{"formula": "ordered Cd₀.₅Zn₀.₅Te", "sg": "R3̄m", "xc": "PET-OMat-S (machine-learned potential)", "cell volume per atom [Å3/atom]": 26.5}
{"formula": "ordered Ta₀.₅Nb₀.₅N", "sg": "P3m1", "case": "under uniaxial strain of -2% in the [112̄0] direction", "xc": "PBEsol", "cell volume per atom [Å3/atom]": 10.3}
{"formula": "tantalum diselenide", "sg": "P6₃/mmc", "xc": "r2SCAN+D3(BJ)", "cell volume per atom [Å3/atom]": 22.3, "experimental value": "volume = 21.58 Å³/atom (diffraction)"}
{"formula": "ordered Mg₀.₆Zn₀.₄Se", "sg": "C2/m", "xc": "PBEsol", "cell volume per atom [Å3/atom]": 19.5}
{"formula": "ordered Hf₀.₁₂₅Zr₀.₈₇₅N", "sg": "C2/m", "xc": "r2SCAN", "cell volume per atom [Å3/atom]": 12.0}
{"formula": "hafnium dodecaboride", "sg": "Fm3̄m", "xc": "PBEsol", "cell volume per atom [Å3/atom]": 7.6}
{"formula": "TiZrBa₂O₆", "sg": "P4/mmm", "case": "(001) in-plane biaxial strain of -2.4%", "xc": "PBEsol", "cell volume per atom [Å3/atom]": 13.2}
{"formula": "Cu3HgC", "sg": "Pm-3m", "case": "-1.2% biaxial strain in the (001) plane", "xc": "MACE-MPA-0 (machine-learned potential)", "cell volume per atom [Å3/atom]": 12.6}